DFT results

GaAlNAs (Pmm2, #25), in the unit cell of GaAlNP / PBE+D3(BJ) / computed band gap: 0.0 eV
WVN₂ (P3̄m1, #164) / DFT-PBE / formation energy: -0.7 eV/atom
CdZnS₂ (Pm, #6), +0.75% (001) biaxial strain / PBE+D3(BJ) / hole mass (harmonic mean over directions): 0.363 m_e
Ca2TiSnO6 (I4/m) / DFT (LDA) / formation energy: -3.1 eV/atom
rock salt ZrC (Fm3̄m, #225) / DFT-PBEsol / volume: 13 Å³/atom; vs measured: volume 12.98 Å³/atom (298 K, diffraction)
3R-MoSe₂, -1.5% (0001) biaxial strain / PBE+D3(BJ) / hole mass (harmonic mean over directions): 1.017 m_e / energy relative to the unstrained cell: 6.434 meV/atom / mean in-plane stress, positive in tension: -3.443 GPa; vs measured: MoSe2 (phase not stated): hole mass 0.67 m_e (monolayer, spin-resolved, lighter of two spin-split valence bands)
TiRuO₃ (R3c, #161), -1% (0001) biaxial strain / DFT-PBEsol / energy relative to the unstrained cell: 1.553 meV/atom / mean in-plane stress, positive in tension: -2.407 GPa
TiHfO4 (Cmmm) / MACE-MPA-0+D3(BJ) (machine-learned potential) / volume: 12 Å³/atom